Computed values

Cr3N4Ti in Pm-3m by HSEsol (remark: not the ground state) -> largest local magnetic moment (spin contribution) 2.710 μ_B
CrHfCN in Cm by r²SCAN -> largest local magnetic moment (spin contribution) 2.611 μ_B
La2TiBiO6 in R3 by GGA-PBE -> largest local magnetic moment (spin contribution) 0.750 μ_B
MnP2O7 in P63/m, spins alternating (0001) planes by DFT-LDA -> largest local magnetic moment (spin contribution) 2.812 μ_B
Cl2Co in P-3m1 by HSE -> largest local magnetic moment (spin contribution) 2.668 μ_B; vs experimental value: Cl2Co (rhombohedral, R-3m): ordered moment 3.1 μB (for Co, neutron diffraction)
O4PV in Cmmm, +2.4% biaxial (001) strain at constant perpendicular cell length by r²SCAN -> largest local magnetic moment (spin contribution) 1.325 μ_B; vs experimental value: O4PV (Cmcm): ordered moment 0.8 μB (for V, at 2 K, by neutron diffraction, on a powder)
Fe3AlB6O15 in R3 by PBE+U -> largest local magnetic moment (spin contribution) 4.340 μ_B
Cd4CoO5 in C2/m by r²SCAN -> largest local magnetic moment (spin contribution) 2.690 μ_B
NbO4V in Cmmm, at the lattice parameters of TaNbO4 by HSE -> largest local magnetic moment (spin contribution) 1.353 μ_B
Li3Ni3O8Si in P2/m by PBE+U -> largest local magnetic moment (spin contribution) 1.210 μ_B
Hf2N5Ru2V in I4/mmm by GGA-PBEsol (remark: doubtful) -> largest local magnetic moment (spin contribution) 0.786 μ_B
Fe2Hf3Si3 in Cmcm by GGA-PBE -> largest local magnetic moment (spin contribution) 0.000 μ_B
CoCr2O4 spinel, -2.4% biaxial (001) strain at constant perpendicular cell length by GGA-PBEsol -> largest local magnetic moment (spin contribution) 2.681 μ_B, half-trace of the in-plane stress tensor (compression negative) -11.05 GPa
CoF4Rb in Amm2 by PBE+U -> largest local magnetic moment (spin contribution) 3.270 μ_B
CrNb2O6 in P42/mnm by r²SCAN -> largest local magnetic moment (spin contribution) 3.090 μ_B
Na2CoMnO4 in I-4m2 by GGA-PBEsol -> largest local magnetic moment (spin contribution) 3.244 μ_B